Computed values

Calculations on monoclinic SnS (tin(II) sulfide) [P2₁/m, No. 11] with r²SCAN+rVV10 yield an average volume per atom of 24.2 Å^3/atom. Experimentally, SnS (Pnma) has a volume of 24.31 Å³/atom (diffraction). With r²SCAN+rVV10, we obtain for K2BeGeS4 [I-42m] an average volume per atom of 21.4 Å^3/atom. With r²SCAN+rVV10, we obtain for orthorhombic In₂BaSe₄ [Pnma, No. 62] an average volume per atom of 26.7 Å^3/atom. Calculations on tetragonal BeIrOsRu [P4mm, No. 99] with DFT (r2SCAN) yield an average volume per atom of 12.3 Å^3/atom. With r²SCAN+U, we obtain for rhombohedral CrF₃ (chromium trifluoride) [R3̄c, No. 167] an average volume per atom of 11.6 Å^3/atom. Calculations on SrSn2P2 [P-3m1] with hybrid DFT (HSE06) yield an average volume per atom of 27.7 Å^3/atom. With DFT (r2SCAN), we obtain for tetragonal ordered Hg₀.₅Cd₀.₅S₂C₂N₂ [I4̄, No. 82] an average volume per atom of 20.4 Å^3/atom. Calculations on AgBiPo2 [R-3m] with r²SCAN+rVV10 yield an average volume per atom of 31.0 Å^3/atom. With DFT (r2SCAN), we obtain for tetragonal Sn₃Sr₅ [I4/mcm, No. 140] an average volume per atom of 38.1 Å^3/atom. Measurements on it find a volume of 36.60 Å³/atom (diffraction). Calculations on LiCa3AsO6 [R-3c] with DFT (r2SCAN) yield an average volume per atom of 11.4 Å^3/atom. With hybrid DFT (HSE06), we obtain for Al4P2S3 [Cmc21] an average volume per atom of 21.8 Å^3/atom. Calculations on tetragonal HfRb₄S₄ [I4̄2m, No. 121] with r²SCAN+rVV10 yield an average volume per atom of 42.6 Å^3/atom. With r²SCAN+rVV10, we obtain for trigonal Al₂CaSi₂ [P3̄m1, No. 164] an average volume per atom of 20.9 Å^3/atom. In experiments on it, the volume is 21.11 Å³/atom (diffraction). With DFT (r2SCAN), we obtain for tetragonal Th₅Li₂As₂O₈ [I4/mmm, No. 139] an average volume per atom of 16.1 Å^3/atom. With DFT (r2SCAN), we obtain for hexagonal Ti₂HfO₃ [P6̄2m, No. 189] an average volume per atom of 10.9 Å^3/atom. Calculations on hexagonal Hg₄AcCs [P6/mmm, No. 191] with DFT (r2SCAN) yield an average volume per atom of 34.8 Å^3/atom. With DFT (r2SCAN), we obtain for trigonal RbTiO₄B [P3, No. 143] an average volume per atom of 14.1 Å^3/atom. With DFT (r2SCAN), we obtain for AgTl3Bi [Amm2] an average volume per atom of 28.3 Å^3/atom. With rev-vdW-DF2, we obtain for orthorhombic AlNaCs₂P₂ [Ibam, No. 72] an average volume per atom of 28.6 Å^3/atom. Calculations on TlCuThTe2Se [Cmcm] with r²SCAN+rVV10 yield an average volume per atom of 29.7 Å^3/atom. With r²SCAN+rVV10, we obtain for Sr2Au5Cd6O2 [I4/mmm] an average volume per atom of 18.5 Å^3/atom. With r²SCAN+rVV10, we obtain for orthorhombic CuCsS [Cmcm, No. 63] an average volume per atom of 33.6 Å^3/atom. Calculations on orthorhombic Al₁₀Fe₂Y [Cmcm, No. 63] with DFT-PBEsol yield an average volume per atom of 15.2 Å^3/atom. With DFT (r2SCAN), we obtain for trigonal ScAuBeS₃ [P3m1, No. 156] an average volume per atom of 19.5 Å^3/atom.